Ti2Mo3Ni in Cm, at 3 GPa by DFT-PBE → volume 15.1 Å³ per atom
Sc<sub>2</sub>GeSiO<sub>7</sub> in Cm by DFT-PBE → volume 12.3 Å³ per atom
RhTaO<sub>4</sub> in I4<sub>1</sub>md by DFT (r2SCAN) → volume 11.3 Å³ per atom
LiTaF<sub>3</sub> in P6<sub>3</sub>/mmc, -0.8% uniaxial strain along [1-100] by DFT (r2SCAN) → volume 17.2 Å³ per atom
WVO<sub>4</sub> in Cmmm by PET-OMat-S (machine-learned potential) (remark: doubtful: it relaxed to a cell whose proportions differ from the given one's by over 8%) → volume 11.5 Å³ per atom
MnCoPtNi in Pmmm, -1.5% biaxial strain in the (001) plane by DFT-PBEsol → volume 11.7 Å³ per atom
TiGeSi in F222 by DFT-PBE → volume 15.2 Å³ per atom
WCoPtNi in Pmmm by PET-OMat-S (machine-learned potential) → volume 13.1 Å³ per atom
LiGa2As2 in Cmmm by DFT (LDA) → volume 17.6 Å³ per atom
MgZn<sub>5</sub>O<sub>6</sub> in Cm, +0.8% biaxial strain in the (001) plane by rigid-ion Morse (force field) → volume 11.8 Å³ per atom
WSeTe in P6<sub>3</sub>mc, -0.75% biaxial strain in the (0001) plane by SevenNet-0+D3(BJ) (machine-learned potential) → volume 22.3 Å³ per atom
paraelectric antimony sulfoiodide by DFT (LDA) → volume 27.6 Å³ per atom; vs expt.: volume 29.73 Å³/atom (diffraction)
CaMgCl<sub>4</sub> in C2/m, +2% uniaxial strain along [010] by PET-OMAD-S+D3(BJ) (machine-learned potential) → volume 23.5 Å³ per atom
TaVO<sub>5</sub> in P2<sub>1</sub>/m by DFT (r2SCAN) → volume 12.9 Å³ per atom; vs expt.: TaVO5 (Pnma): volume 16.19 Å³/atom (diffraction)
ZrTiSi<sub>2</sub> in Pmmm, at 8 GPa by DFT-PBEsol → volume 15.0 Å³ per atom
CsYCdSe<sub>3</sub> in Cmcm, -2% biaxial strain in the (010) plane by DFT-PBE → volume 32.0 Å³ per atom; vs expt.: unstrained CsYCdSe3 (Cmcm): volume 30.91 Å³/atom (153 K, diffraction)